Formula, Symmetry, System, Method, Remark, Result, experiment
NiAs-type TiSe, -, "Ti-site Mo, 1/18 substitution", TM, -, density of states within about 0.4 eV of the Fermi level 0.689 states/eV per atom, -
PtTeSe4, C2/m, -, rVV10, -, bulk modulus 42 GPa, -
hexagonal Ni12Yb2P7, P-6, -, PBEsol, "doubtful: the average over energy may be far from the value at the Fermi level itself, and can even change the other way", density of states within about 0.4 eV of the Fermi level 1.153 states/eV per atom, -
monoclinic Cu2LaF6, C2/m, "(010) surface, 8.1 Å thick film", HISS, -, magnetic moment 0.11 μB/atom, -
orthorhombic Cu3Y3Cd2Mg, Amm2, -, PBEsol, -, volume 20.2 Å³/atom, -
monoclinic Mo2TiZrC4, C2/m, "(010) surface, 6.2 Å thick film", v2-sregTM, -, work function 3.86 eV, -
monoclinic Na2KCsTeSe, Pm, -, MACE-MPA-0 (machine-learned potential), -, transverse speed of sound in a polycrystal 1.613 km/s; elastic Debye temperature 163.2 K, -
MgCd4S3Se2, Cm, -, r2SCAN, -, hole mass (harmonic mean over directions) 0.449 m_e, -
cubic Cr4NbHf, F-43m, "Cr-site vanadium, 1/16 substitution", HSE06, -, density of states within about 0.4 eV of the Fermi level 0.397 states/eV per atom, -
monoclinic PtTeCl2, P21/m, "Pt-site Bi, 1/8 substitution", optB86b-vdW, doubtful: it includes the strain energy of another functional's geometry, substitution energy 0.14 eV, -
monoclinic SnSb4Se7, P21/m, "Sn-site Al, 1/4 substitution", r²SCAN+rVV10, -, lattice constant a 11.67 Å; lattice constant b 4.051 Å; lattice constant c 14.61 Å; mean distance from the doped site to its 3 nearest neighbours 2.497 Å; change in volume per atom 0.025 %, -
tetragonal VNbB, I4/mmm, "(001) surface, 6.5 Å thick film", HSE06, -, calculated band gap 0.00 eV, -
orthorhombic SnNb5, Cmmm, -, HSE06, -, calculated band gap 0.00 eV, -
Cd3SSe2, Cc, "(010) surface, 19.1 Å film", PBEsol, -, electron affinity 4.72 eV, -
triclinic GaSH, P1, "S-site P (site 1 of 2), 1/8 substitution", HSE06+D3(BJ), doubtful: it includes the strain energy of another functional's geometry, substitution energy 2.43 eV, -
PtPd2Cu9, P4/mmm, "neutral Cu vacancy (site 3 of 4), 48-atom cell, from the pure elements", HSE06, doubtful: it includes the strain energy of another functional's geometry, formation energy 1.21 eV, -
B1 HfN, -, "Hf-site Mg, 1/27 substitution", HSE06, doubtful, substitution energy 0.77 eV, -
tetragonal InCu3Se4, I-42m, -, HSE06, -, density of states within about 0.2 eV of the Fermi level 0.532 states/eV per atom, -
CrIr3, Pmmn, -, r²SCAN+rVV10, -, density of states within about 0.4 eV of the Fermi level 0.832 states/eV per atom, -
Sc4PdZnGa2, -, "(11-20) film, about 9 Å thick ({110} on the underlying cubic axes), with Sn for the outermost Ga", r2SCAN, -, density of states within about 0.2 eV of the Fermi level 0.675 states/eV per atom, -
eta-Fe5Si3, -, "Si-site Mo, 1/12 substitution", r2SCAN, doubtful, density of states within about 0.4 eV of the Fermi level 0.667 states/eV per atom; spin polarisation near the Fermi level -48.84 %; net spin moment of the cell 35.74 μB; largest spin moment on one atom 2.409 μB, -
tetragonal HfGeO4, I41/amd, -, PBEsol, doubtful, mean distance to the nearest neighbour 1.808 Å; lattice constant a 6.648 Å; mean distance from Ge to its 4 nearest neighbours 1.749 Å, -
monoclinic Al3B2P4As, Cm, "(010) surface, 7.1 Å thick film", LDA, doubtful: it includes the strain energy of another functional's geometry, surface energy 1.04 J/m2, -
InTe, Fm-3m, "Sn substituting for In, 1 in 16", r²SCAN+SOC, doubtful: it includes the strain energy of another functional's geometry, substitution energy 0.40 eV, -
monoclinic NiLaO3, C2/c, "(010) surface, 5.4 Å thick film", r2SCAN, -, calculated band gap 0.00 eV, "bulk NiLaO3 (R-3c): band gap 0 eV (a metal, no gap)"
tetragonal Cu4BaO4, P4/nbm, -, PBEsol, -, density of states within about 0.4 eV of the Fermi level 0.819 states/eV per atom; spin polarisation near the Fermi level -23.61 %; largest spin moment on one atom 0.310 μB, -
monoclinic RuO2, C2/m, "(110) surface, 9.0 Å thick film", TM, -, density of states within about 0.2 eV of the Fermi level 0.492 states/eV per atom, -
orthorhombic NbCu3S2Te2, Cmm2, "neutral Nb interstitial, simulation box of 32 atoms", HSE06, -, calculated gap between filled and empty levels 0.724 eV; net spin moment of the cell 1 μB; largest spin moment on one atom 0.539 μB, -
Ca2GeS4, Fddd, "(001) surface, 3.8 Å film", HSE06+BSE, -, binding energy of the lowest direct exciton 1.535 eV; energy of the lowest bright exciton 2.367 eV, -
rock-salt InSe, -, "In-site Sc, 3.7% Sc substitution", PBEsol, "doubtful: the k-mesh, or the interpolation on it, may be too coarse", density of states within about 0.4 eV of the Fermi level 0.392 states/eV per atom, -
tetragonal Pd3CrTi4, P4/mmm, "neutral Pd vacancy (13-fold site), 32-atom cell, chemical potentials of the pure elements", r²SCAN+rVV10, -, formation energy 2.45 eV, -
Co2Zn2Ga, P4/mbm, "(100) surface, 5.9 Å film", AM05, -, magnetic moment 0.32 μB/atom, -